crystal	space group	case	measured	method	remark	result
MgH2	Pnma	-	MgH2 (P42/mnm): volume = 10.27 Å³/atom (diffraction)	vdW-DF	-	atomic volume 8.6 Å³/atom
InScYN3	No. 44	-	-	PET-OMat-S (machine-learned potential)	-	K0 161 GPa
Zr2AgInO6	No. 121	constrained to the InAgTi2O6 lattice	-	r²SCAN	-	nearest-neighbor distance averaged over all atoms 2.040 Å; Zr-site bond length averaged over the 6 nearest neighbours 1.992 Å
Ag3Cu3Sn2	P-6m2	-2.4% uniaxial strain along [1-100]	-	r²SCAN	-	cell length a 5.750 Å; cell length c 4.534 Å; calculated density 9.463 g cm⁻³; nearest-neighbor distance averaged over all atoms 2.794 Å; shortest Sn–neighbor distance in the first coordination shell 2.831 Å; longest Sn–neighbour distance in the first coordination sphere 2.946 Å
Ta2VTi2C5	No. 166	-	-	GGA-PBEsol	doubtful: it includes the strain energy of another functional's geometry	formation energy from the elements -0.80 eV atom⁻¹
NiPd	P-3m1	-1.5% uniaxial strain along [1-100]	-	MEAM (force field)	-	ΔE vs. the undeformed cell 1.923 meV/atom; σ (uniaxial, tension positive) -3.142 GPa
VSSe	P-6m2	no spin	-	WC	-	density of states within about 0.2 eV of the Fermi energy 0.992 states/eV per atom
Ni2Si	Pnma	-0.5% uniaxial strain along [001]	-	PET-OMAD-S (machine-learned potential)	-	ΔE vs. the undeformed cell 0.222 meV/atom; σ (uniaxial, tension positive) -1.340 GPa
NiPdCoRu	No. 47	-	-	PBE+D2	-	total magnetic moment per atom 1.07 Bohr magnetons per atom
titanium trichloride	-	two-dimensional (2D) nanosheet	-	PW91	-	WF 5.12 eV
WMoS4	No. 187	-1% equibiaxial strain in (0001)	-	optB88-vdW	-	ΔE vs. the undeformed cell 3.265 meV/atom; half-trace of the in-plane stress tensor (compression negative) -2.877 GPa
magnesium silicon arsenide	No. 33	-	-	GGA-PBEsol	-	calculated density 3.574 g cm⁻³; nearest-neighbor distance averaged over all atoms 2.412 Å; cell length a 6.839 Å; b lattice parameter 8.331 Å; cell length c 6.598 Å; As-site bond length averaged over the 2 nearest neighbours 2.361 Å
Sr2Na5As3	No. 139	-	-	GGA-PBE	-	calculated density 2.948 g cm⁻³; nearest-neighbor distance averaged over all atoms 3.149 Å; cell length a 5.172 Å; cell length c 21.69 Å; mean distance between the Na site and its first-shell neighbors 3.376 Å
hcp Fe	P63/mmc	-3% uniaxial strain along [11-20]	unstrained Fe (Im-3m): volume = 11.77 Å³/atom (300 K, diffraction)	PET-OMAD-S (machine-learned potential)	-	atomic volume 9.7 Å³/atom
Zr4SeTe7	P3m1	-	-	DFT-LDA	-	density of states within about 0.4 eV of the Fermi energy 0.460 states/eV per atom
WC-type niobium nitride	No. 187	-	-	MACE-MPA-0 (machine-learned potential)	-	energy difference ΔE with respect to the wurtzite phase -314.6 meV/atom
MgCd3Se4	Amm2	-	-	GGA-PBE	-	atomic volume 29.1 Å³/atom
Mo2SeS3	-	two-dimensional (2D) nanosheet, +2.4% uniaxial strain along the shortest lattice vector, other dimensions fixed	-	GGA-PBEsol	-	calculated minimum direct band gap 1.605 eV
titanium dioxide-II	No. 60	-	TiO2 (anatase, I41/amd): smallest direct gap = 3.5 eV	GGA-PBEsol	-	calculated minimum direct band gap 2.699 eV
GaAlCu6	No. 25	-	-	r²SCAN+D3(BJ)	-	density of states within about 0.2 eV of the Fermi energy 0.296 states/eV per atom
AlGa3O6	No. 8	under uniaxial strain of +2% in the [010] direction	-	PET-MAD-S 1.6+D3(BJ) (machine-learned potential)	-	atomic volume 10.2 Å³/atom
MnCdTe2	No. 164	under uniaxial strain of -3% in the [0001] direction	-	GGA-PBEsol	-	total magnetic moment per atom 1.11 Bohr magnetons per atom
HfZr2N3	I4/mmm	-	-	PET-OMat-S (machine-learned potential)	-	formation energy from the elements -1.82 eV atom⁻¹
FeNi3	No. 139	-	-	GGA-PBE	-	formation energy from the elements -0.07 eV atom⁻¹
Mo2SSe3	No. 31	-2.4% equibiaxial strain in (001), other strain components zero	-	r²SCAN+D3(BJ)	-	calculated energy gap 0.98 eV
NbW2S6	-	sheet, +1.2% uniaxial strain along a shortest lattice vector	-	GGA-PBEsol	-	density of states within about 0.2 eV of the Fermi energy 0.327 states/eV per atom
MnY2Se4	No. 156	at p = 1.5 GPa	-	PW91	-	largest single-site spin moment (m_max) 4.067 Bohr magnetons
BePbAs2	R3m	-	-	GGA-PBE	-	atomic volume 24.2 Å³/atom
rock-salt ZrN	Fm-3m	-	-	GGA-PBE	-	density of states within about 0.2 eV of the Fermi energy 0.320 states/eV per atom
aluminum tantalate	No. 36	+1.5% equibiaxial strain in (001)	-	MACE-MPA-0 (machine-learned potential)	-	ΔE vs. the undeformed cell 4.910 meV/atom; half-trace of the in-plane stress tensor (compression negative) 4.292 GPa
Sn2Au3Ni3	No. 38	constrained to the Ni3Cu3Sn2 lattice	-	GGA-PBEsol	-	calculated energy gap 0.00 eV
MoCrN2	No. 156	-	-	BLYP	-	density of states within about 0.2 eV of the Fermi energy 0.537 states/eV per atom